When barium zirconium oxide in I4/mcm, No. 140 is calculated with SevenNet-0 (machine-learned potential), the mean atomic volume is 15 A^3/atom. Experimentally, BaZrO3 (Pm-3m) has a volume of 14.73 Å³/atom (diffraction).
When Al4PAs3 in R3m is calculated with PET-OMat-S+D3(BJ) (machine-learned potential), the G_VRH is 40.95 GPa, the Hill-averaged Young's modulus is 104.2 GPa, the second-order elastic constant C11 is 138.9 GPa, the second-order elastic constant C12 is 48.58 GPa, the second-order elastic constant C13 is 40.20 GPa and the second-order elastic constant C33 is 149.8 GPa.
When the Nb-Cr-Pb compound NbCrPb in P6̄2m, No. 189 is calculated with MACE-MPA-0 (machine-learned potential) (remark: doubtful: it relaxed to a cell whose proportions differ from the given one's by over 8%; without LO-TO splitting), the highest optical phonon frequency at Γ is 184 cm-1.
When Pt5PdGe2Si in Amm2 (+1.5% uniaxial strain along [010]) is calculated with PBEsol, the DOS within ~0.2 eV of E_F is 0.217 states/eV per atom, the strain energy E_s is 1.283 meV/atom and the tension-positive uniaxial stress is 1.806 GPa.
We ran PBE on sodium iron arsenide in P4/nmm, No. 129 (biaxially strained by -2% in the (001) plane) and found that its magnetic moment per atom is 0.0 μ_B/atom.
We ran GFN1-xTB (tight binding) on GeSiC2 in R3m (-1% biaxial strain in the (11-20) plane) and found that its strain energy E_s is 3.114 meV/atom and its mean in-plane stress σ_∥ (positive = tensile) is -4.292 GPa.
When Hf3SnS8 in P2/m is calculated with SevenNet-l3i5+D3(BJ) (machine-learned potential), the formation energy is -1.4 eV/atom.
We ran PBE on the hafnium zirconium chromium nitride HfZrCrN₃ in I4mm, No. 107 and found that its mean atomic volume is 11 A^3/atom.
We ran MACE-MPA-0 (machine-learned potential) on cuprite red copper oxide (+2.4% biaxial strain parallel to (110), zero out-of-plane strain) and found that its frequency of the lowest Γ-point optical mode (negative values denote imaginary frequencies) is 57.96 cm-1.
We ran PBEsol on wurtzite AlP in P63mc and found that its elastic-constant Debye temperature T_D is 525.3 K. Experiment gives AlP (F-43m) a Debye temperature of 687 K (300 K).
When Ge₂Hf₃Si₂Zr in Pmm2, No. 25 (under 12 GPa pressure) is calculated with PBE, the density ρ is 10.22 g/cc, the average nearest-neighbour interatomic distance is 2.694 angstrom and the average nearest-neighbor distance at the 12-coordinate Hf site is 2.896 angstrom.
When the hafnium zirconium titanium oxide HfZr₂TiO₈ in C222, No. 21 (biaxially strained by +3.6% in the (001) plane) is calculated with SevenNet-0 (machine-learned potential), the strain energy E_s is 19.62 meV/atom and the mean in-plane stress σ_∥ (positive = tensile) is 6.318 GPa.